Simulation summary

| formula | space group | system | experimental value | method | remark | result |
|---|---|---|---|---|---|---|
| 1T-CrTe<sub>2</sub> | - | two-dimensional (2D) nanosheet, 1 layer | - | optB88-vdW | - | density of states N(E) averaged over approximately E<sub>F</sub> ± 0.2 eV 0.578 states/eV per atom; spin polarization P close to the Fermi level 64.63 %; largest atomic spin magnetic moment 2.880 μB |
| In2Ga3As4Sb | Cm | - | - | r²SCAN+D3(BJ) | doubtful: it includes the strain energy of another functional's geometry | formation enthalpy -0.36 eV/atom |
| anatase HfO<sub>2</sub> | - | Sc substituting for Hf (Sc<sub>Hf</sub>), 1 in 10 | - | TPSS | - | cell spin magnetic moment 1 μB; largest atomic spin magnetic moment 0.079 μB |
| MnO4W (001) surface | P2/c | 10.0 Å slab | - | PBE+U | - | largest atomic spin magnetic moment 4.486 μB |
| GeSiO<sub>4</sub> | C222<sub>1</sub>, No. 20 | - | - | r2SCAN | - | volume per atom 14.3 Å³ per atom |
| ScNbB2 | Pmn21 | (100) surface, 4.7 Å film | - | PBE | - | surface energy γ 2.46 J/m² |
| (110) TaWMo<sub>2</sub> surface | Fm-3m, No. 225 | 6.7 Å film | - | optB88-vdW | - | E<sub>vac</sub> − E<sub>F</sub> 4.91 eV |
| (001) fcc Ni surface | - | 5.3 Å film | - | PBE | - | magnetization M 0.72 μ_B/atom |
| (001) NaCl-type GaN surface | - | 8.5 Å film | GaN (P63mc): ionisation energy 7.5 eV (p-type; sum of electron affinity and band gap) | WC | - | ionization potential 4.80 eV |
| (11-20) HfWN<sub>2</sub> surface | P-6m2, No. 187 | 8.8 Å film | - | PET-OMat-S (machine-learned potential) | - | surface energy γ 1.97 J/m² |
| (111) cubic CdF<sub>2</sub> surface | - | 15.9 Å film | CdF2 (Fm-3m): ionisation energy 11.7 eV (photoemission threshold, UPS) | revPBE+D3(BJ) | - | ionization potential 8.13 eV |
| Ta<sub>2</sub>NbAl<sub>9</sub> | C2/m, No. 12 | - | - | PET-OMat-S (machine-learned potential) | without LO-TO splitting | highest Γ-point phonon frequency 382 cm⁻¹ |
| Cd2ZnSSe2 | I-4m2 | neutral Se vacancy, 30-atom cell, from the pure elements | - | r2SCAN | - | formation energy 2.95 eV |
| InGa<sub>2</sub>AlO<sub>6</sub> | Cm, No. 8 | neutral Ga vacancy (V<sub>Ga</sub>) (4-fold site), 30-atom cell | - | HSE06@PBE | - | calculated largest gap near E<sub>F</sub> 1.794 eV; calculated gap between the highest occupied and lowest unoccupied levels 0.698 eV; cell spin magnetic moment 3 μB; largest atomic spin magnetic moment 0.412 μB |
| TiSiC<sub>2</sub> | P6<sub>3</sub>mc, No. 186 | - | - | PBEsol | doubtful | total (electronic + ionic) dielectric constant 24.3 |
| 4H-SnS<sub>2</sub> | - | two-dimensional (2D) nanosheet, 1 layer | SnS2 (P-3m1): ionisation energy 6.44 eV (single crystal, 300 K, slight surface contamination, possible band bending, XPS) | PBE+D3(BJ) | - | ionization potential 6.75 eV |
| Cu<sub>5</sub>ZnS<sub>4</sub>Te<sub>2</sub> | P3m1, No. 156 | P substituting for S (P<sub>S</sub>) (site 3 of 4), 25% P | - | PBE+D3(BJ) | doubtful | c 18.64 Å |
| In<sub>4</sub>Te<sub>3</sub> | R-3m, No. 166 | Pb substituting for In (Pb<sub>In</sub>) (next to 6 Te), 1 in 16 | - | r2SCAN | - | density of states N(E) averaged over approximately E<sub>F</sub> ± 0.4 eV 0.389 states/eV per atom |
| SnSiS<sub>3</sub> | R3c, No. 161 | - | - | PBEsol | - | formation enthalpy -0.39 eV/atom |
| (110) Mg<sub>2</sub>SO surface | P4/mmm, No. 123 | 19.4 Å film | - | PBE | - | calculated bandgap energy 3.04 eV |
| In3GaAlP2As3 | Cm | - | - | LDA | - | conduction-band effective mass 0.04 m₀ |
| (111) AuSn<sub>2</sub> surface | Fm-3m, No. 225 | 3.9 Å film | - | PBEsol | - | density of states N(E) averaged over approximately E<sub>F</sub> ± 0.2 eV 0.568 states/eV per atom |
| GeSi<sub>4</sub> | R-3m, No. 166 | neutral Si on the Ge site (Si<sub>Ge</sub>), 30-atom cell, Ge-rich | - | PET-MAD-S 1.6 (machine-learned potential) | - | formation energy -0.02 eV |
| (001) ZrB<sub>12</sub> surface | Fm-3m, No. 225 | 11.1 Å film | - | PBEsol | - | density of states N(E) averaged over approximately E<sub>F</sub> ± 0.2 eV 0.167 states/eV per atom |
| TaNbV2O8 | P-1 | - | - | PBE | - | volume per atom 11.2 Å³ per atom |
| Pt2Mo-type VNi2 | Immm | neutral V-on-Ni antisite, 27-atom cell | - | r2SCAN | - | density of states N(E) averaged over approximately E<sub>F</sub> ± 0.4 eV 0.892 states/eV per atom |
| Si2CGe | P-4m2 | N substituting for C, 1 in 8 | - | GFN1-xTB (tight binding) | - | density of states N(E) averaged over approximately E<sub>F</sub> ± 0.4 eV 0.097 states/eV per atom |
| BiSb3Se4Te2 | - | Br substituting for Se (site 4 of 4) in a sheet, 1 in 8 | - | HSE06 | - | calculated largest gap near E<sub>F</sub> 0.993 eV; calculated gap between the highest occupied and lowest unoccupied levels 0.000 eV |
| β-Si<sub>3</sub>N<sub>4</sub> | P6<sub>3</sub>/m, No. 176 | - | formation enthalpy -828 kJ/mol (powder, 298.15 K, fluorine combustion calorimetry) | LDA | doubtful: it includes the strain energy of another functional's geometry | formation enthalpy -1.46 eV/atom |
| Ga3AlN4 | P3m1 | P substituting for N (site 1 of 4), 1 in 16 | - | MACE-MPA-0 (machine-learned potential) | - | substitution energy 2.96 eV |
| SrZrO3 | Pnma | - | formation enthalpy -422.6 kcal/mol, or -3.665 eV/atom (298 K) | WC | doubtful: it includes the strain energy of another functional's geometry | formation enthalpy -3.39 eV/atom |
| TaW<sub>2</sub>N<sub>3</sub> | P-62m, No. 189 | - | - | PET-OMat-S (machine-learned potential) | - | bulk modulus K 353 GPa |